Simulation summary

Task: estimate the DFT (PBEsol) result for orthorhombic NaKCs2OI2 in Immm (+2.4% biaxial strain in the (001) plane) (remark: without LO-TO splitting).
Answer: highest Γ-point phonon frequency 278 cm^-1

In the lab, unstrained PdTiGe (P-62m) shows a volume of 15.52 Å³/atom (293 K, diffraction).
Q: What does r2SCAN-L give for hexagonal PdTiGe in P-62m (+3.6% biaxial strain in the (0001) plane)?
A: The volume per atom is 16.0 Å3/atom.

Task: estimate the PET-OMat-S (machine-learned potential) result for Pt3IrSi2 in Cm (remark: without LO-TO splitting).
Answer: highest Γ-point phonon frequency 369 cm^-1

In the lab, unstrained WP2 (Cmc21) shows a band gap of 0 eV (a metal, no gap).
Task: estimate the WC result for WP2 in Cmc21 (+2% biaxial strain in the (001) plane).
Answer: computed band gap E_g 0.00 eV

Q: What does DFT (r2SCAN) give for monoclinic ZnNaRbS2 in C2/c (+3.6% shear strain between [010] and [100])?
A: The lowest optical-branch frequency at the BZ center (negative for an imaginary mode) is 39.61 cm^-1, the average ε_∞ is 3.717 and the n_avg (long-wavelength limit, mean over directions) is 1.928.

Task: estimate the hybrid DFT (HSE06) result for monoclinic Hg2Zn4Se2TeS3 in C2.
Answer: computed minimum direct energy gap 1.518 eV

Task: estimate the HSE12s+SOC result for trigonal Nb2Ta4C3 in P3m1.
Answer: computed band gap E_g 0.00 eV

Q: What does hybrid DFT (HSE06) give for BaNaAuF6 in C2?
A: The computed band gap E_g is 4.02 eV.

Task: estimate the TM result for orthorhombic MnMo2Ta in Immm.
Answer: enthalpy of formation -0.02 eV/atom

Task: estimate the LDA+U result for hexagonal GdKPo2 in P6_3/mmc.
Answer: directionally averaged hole effective mass (harmonic mean) 0.252 m_0 and maximum local spin moment 6.906 μ_B

Q: What does hybrid DFT (HSE06) give for tetragonal Ga3InP2Sb2 in P-4m2?
A: The computed minimum direct energy gap is 0.744 eV.

Q: What does SevenNet-0 (machine-learned potential) give for orthorhombic cadmium aluminate in Pnma (remark: without LO-TO splitting)?
A: The highest Γ-point phonon frequency is 716 cm^-1.

Q: What does vdW-DF2 give for tetragonal Zn3MnTe4 in P-42m (+1.6% biaxial strain in the (110) plane)?
A: The net magnetization is 0.00 μB/atom.

Q: What does DFT (r2SCAN) give for trigonal Al3ScN4 in P3m1 (+1% biaxial strain in the (0001) plane, other dimensions held)?
A: The avg. NN distance r_NN is 1.921 angstrom, the minimum distance from N to its nearest neighbors is 1.890 angstrom and the d_max from N to its first coordination shell is 2.175 angstrom.

Task: estimate the DFT (PBEsol) result for rhombohedral Zn6CdO7 in R3m.
Answer: volume per atom 12.3 Å3/atom

Task: estimate the DFT (r2SCAN) result for orthorhombic Zn4ScBa in Pmmm.
Answer: Debye characteristic temperature from elastic data 241.3 K